DFT results

With PBE0@PBE, we obtain for the (010) surface of orthorhombic Ge5Si (Imm2) (12.1 Å layer with hydrogen surface passivation) an electron affinity (EA) of 2.91 eV.
With HSE06@PBE, we obtain for the (110) surface of rock-salt barium monotelluride (d_slab = 12.5 Å) an electron affinity (EA) of 2.36 eV. As measured, BaTe (cubic, Fm-3m) has an electron affinity of 1.43 eV (298 K).
With PBEsol, we obtain for the (110) surface of cubic RbNaTiF6 (F-43m) (d_slab = 9.0 Å) an electron affinity (EA) of 4.16 eV.
With PW91, we obtain for the (001) surface of alpha-cristobalite silicon(IV) oxide (d_slab = 12.4 Å) an electron affinity (EA) of 3.82 eV. Experimentally, SiO2 (phase not stated) has an electron affinity of 0.9 eV.
Calculations on a two-dimensional crystal of trigonal InGaS2 (P3m1) (layer count 1) with r2SCAN (remark: doubtful) yield an electron affinity (EA) of 4.36 eV.
Calculations on the point defect Se_{S}^{0} (site 2 of 3) in a sheet of Hf2ZrSeS5 (supercell size: 36 atoms) with PBE (remark: doubtful) yield an electron affinity (EA) of 5.32 eV.
With r2SCAN+rVV10, we obtain for a two-dimensional crystal of orthorhombic SnGePCl (Pmn21) (2-layer slab) an electron affinity (EA) of 4.59 eV.
With PBE, we obtain for the (010) surface of M'-yttrium orthotantalate (P2/c) (d_slab = 11.1 Å) an electron affinity (EA) of 3.44 eV.
Calculations on a sheet of rhombohedral GeSe (R3m) (1 layer) with rev-vdW-DF2 (remark: doubtful) yield an electron affinity (EA) of 3.96 eV. In experiments on GeSe (Pnma), the electron affinity is 4.27 eV (ionisation energy less the band gap).
With PBE, we obtain for the (11-20) surface of trigonal Cd2AsBr (P3m1) (d_slab = 4.5 Å) an electron affinity (EA) of 3.69 eV.
Calculations on the (110) surface of orthorhombic LaSO (Cmce) (d_slab = 5.4 Å) with PBEsol yield an electron affinity (EA) of 1.88 eV.
Calculations on a two-dimensional crystal of rhombohedral GeSb2S2Te2 (R3m) (layer count 1) with HSE03 (remark: doubtful) yield an electron affinity (EA) of 5.45 eV.
Calculations on the point defect Te_{Se}^{0} in a sheet of Sb2SeTe2 (supercell size: 35 atoms) with WC (remark: doubtful) yield an electron affinity (EA) of 4.59 eV.
Calculations on the (11-20) surface of rhombohedral AgTlSe2 (R3m) (d_slab = 6.5 Å) with PBEsol+D3(BJ) yield an electron affinity (EA) of 5.06 eV.
With RPBE, we obtain for the (11-20) surface of layered hexagonal AlN (P63/mmc) (9.9 Å film) an electron affinity (EA) of 2.43 eV. As measured, AlN (P63mc) has an electron affinity of 1.9 eV.
Calculations on the (010) surface of monoclinic Ge2BiSbTe5 (Cm) (d_slab = 6.1 Å) with r2SCAN yield an electron affinity (EA) of 3.67 eV.
With PBE, we obtain for the (100) surface of orthorhombic CsCNS (Pnma) (d_slab = 11.9 Å) an electron affinity (EA) of 1.31 eV.
With PBEsol, we obtain for the (11-20) surface of rhombohedral MgZn3O4 (R3m) (d_slab = 8.1 Å) an electron affinity (EA) of 4.20 eV.
Calculations on the (10-10) surface of trigonal Sc2AlN3 (P-3m1) (d_slab = 10.7 Å) with vdW-DF yield an electron affinity (EA) of 2.82 eV.
With BLYP, we obtain for the (11-20) surface of trigonal Al2NP (P3m1) (d_slab = 7.0 Å) an electron affinity (EA) of 3.45 eV.
With r2SCAN+D3(BJ), we obtain for the (10-10) surface of hexagonal Ga3PAs2 (P63mc) (d_slab = 3.4 Å) an electron affinity (EA) of 3.34 eV.
With PBE, we obtain for the (11-20) surface of rhombohedral MgZnO2 (R-3m) (d_slab = 7.6 Å) an electron affinity (EA) of 3.90 eV.
With r2SCAN+rVV10, we obtain for a two-dimensional crystal of trigonal SnSSe (P3m1) (layer count 1) (remark: doubtful) an electron affinity (EA) of 5.40 eV.
Calculations on the (001) surface of rock-salt magnesium selenide (d_slab = 10.9 Å) with HSE06@PBE yield an electron affinity (EA) of 2.99 eV.
Calculations on the (010) surface of alumotantite (aluminum orthotantalate) (d_slab = 16.9 Å) with PBEsol yield an electron affinity (EA) of 3.88 eV.
Calculations on a (110)-oriented film of aluminium antimonide (approx. thickness 9 Å, As instead of the outermost Sb) with SCAN yield an electron affinity (EA) of 4.09 eV.
With PBE+D3, we obtain for a two-dimensional crystal of alpha-tin(II) oxide (P4/nmm) (layer count 1) an electron affinity (EA) of 2.38 eV. When SnO (P4/nmm) is measured, the electron affinity is 3.8 eV (printed film about 4 nm thick, UPS).
Calculations on the (100) surface of tetragonal magnesium antimonate (P42/mnm) (d_slab = 7.1 Å) with PBE yield an electron affinity (EA) of 6.46 eV.
Calculations on a two-dimensional crystal of trigonal TiAsCl (P3m1) (2-layer slab) with HSEsol (remark: doubtful) yield an electron affinity (EA) of 4.15 eV.
With PBEsol, we obtain for the (010) surface of AlNbO4 (Pbcn) (16.9 Å film) an electron affinity (EA) of 4.15 eV.
Calculations on a two-dimensional crystal of trigonal WSeTe (P-3m1) (3-layer slab) with r2SCAN+D3(BJ) (remark: doubtful) yield an electron affinity (EA) of 3.92 eV.
Calculations on a two-dimensional crystal of rhombohedral BiSbSeTe2 (R3m) (3-layer slab) with PBE+D3(BJ) (remark: doubtful) yield an electron affinity (EA) of 4.62 eV.